First-principles data

revTPSS gives trigonal AlCu2GaO4 (P-3m1) ((0001) biaxial strain, ε = +0.8%) a volume of 10.7 Å³/atom.
PBEsol gives K2PdHg2Cl8 (C2/m) a volume of 26.4 Å³/atom.
LDA predicts that SrMg2AgSi (I4mm) has a volume of 22.2 Å³/atom.
PET-OMat-S (machine-learned potential) predicts that orthorhombic AuS3SnY (Cmcm) has a volume of 25.0 Å³/atom.
r2SCAN+D4 predicts that tetragonal Ba2InO4 (I4/mmm) has a volume of 16.8 Å³/atom.
r2SCAN gives GeSc2S2Te2 (Imm2) (+0.75% uniaxial strain along [010]) a volume of 25.3 Å³/atom.
PET-MAD-S 1.6 (machine-learned potential) gives vacancy-ordered double perovskite cesium platinum iodide ((111) biaxial strain, ε = +1.5%) a volume of 43.4 Å³/atom. Measurements on unstrained Cs2PtI6 (Fm-3m) find a volume of 40.73 Å³/atom (diffraction).
PET-OMat-S (machine-learned potential) gives monoclinic LuNbSe4 (C2/c) ((001) biaxial strain, ε = +0.5%) a volume of 24.5 Å³/atom.
PBEsol predicts that orthorhombic Nb2O8VW (Cmmm) (remark: not the ground state; doubtful) has a volume of 11.1 Å³/atom.
PET-OMAD-S (machine-learned potential) gives monoclinic Hg3MgSe4 (Pc) a volume of 28.1 Å³/atom.
PET-OMat-S (machine-learned potential) predicts that orthorhombic Ag2CoCu6Ni6 (Fmm2) (under 4 GPa pressure) has a volume of 11.8 Å³/atom.
PET-OMAD-S (machine-learned potential) predicts that monoclinic OsRh8Ru (P2/m) has a volume of 13.5 Å³/atom.
PET-MAD-S 1.6 (machine-learned potential) predicts that rhombohedral STeY2 (R-3m) has a volume of 25.0 Å³/atom.
rev-vdW-DF2 gives trigonal SSe3Sn2 (P3m1) a volume of 24.3 Å³/atom.
optB88-vdW predicts that cubic AgPd2Zn (Fm-3m) (Fm-3m starting geometry) has a volume of 15.7 Å³/atom.
SevenNet-0 (machine-learned potential) predicts that Ti4FeAu (P4/mmm) has a volume of 15.7 Å³/atom.
r2SCAN-L predicts that NiAs-type MgS (P63/mmc) has a volume of 17.3 Å³/atom. Experiment gives MgS (Fm-3m) a volume of 17.61 Å³/atom (diffraction).
r2SCAN+rVV10 predicts that monoclinic Cl4MnSr (P2/m) (magnetic configuration: parallel) has a volume of 26.8 Å³/atom.
MACE-MPA-0 (machine-learned potential) predicts that monoclinic Ni7Zn3 (C2/m) has a volume of 11.6 Å³/atom.
rev-vdW-DF2 predicts that trigonal At2CLa2 (P-3m1) has a volume of 32.6 Å³/atom.
PBEsol predicts that BaSrAl4S8 (C222) (+1% biaxial strain in the (100) plane) has a volume of 24.4 Å³/atom.
r2SCAN+D3(BJ) predicts that monoclinic BiS3Sb3Te3 (Pm) has a volume of 29.8 Å³/atom.
r2SCAN predicts that tetragonal IrPt12Rh2 (I4/m) (under 5 GPa pressure) has a volume of 14.8 Å³/atom.
PBEsol predicts that Au5Li (P-62m) has a volume of 16.4 Å³/atom.
r2SCAN predicts that monoclinic Ge2SeSnTe2 (Cm) ([010] axis strained uniaxially by -0.75%) has a volume of 28.3 Å³/atom.
HSE06+D3 gives cubic C4H12Br4FeAs (F-43m) a volume of 15.8 Å³/atom.
r2SCAN predicts that tetragonal O8Si2SnZr (I-4) ((001) biaxial strain, ε = -1.5%) has a volume of 9.7 Å³/atom.
PBEsol gives rhombohedral CaCrF6 (R-3m) a volume of 11.5 Å³/atom. When CaCrF6 (R-3) is measured, the volume is 14.54 Å³/atom (diffraction).
PBEsol predicts that Mg3Y4Ga (P4/mmm) (+4.5% biaxial strain in the (001) plane) has a volume of 26.0 Å³/atom.
r2SCAN predicts that TaVPd (P4mm) (at 1.5 GPa) has a volume of 15.3 Å³/atom.
PET-OMat-S (machine-learned potential) predicts that tetragonal AuCd2Co2RhTa2 (P-4m2) ((110) biaxial strain, ε = +2%) has a volume of 16.3 Å³/atom.
PET-OMat-S (machine-learned potential) gives monoclinic BaCd2Se4Tl2 (C2/m) a volume of 33.6 Å³/atom.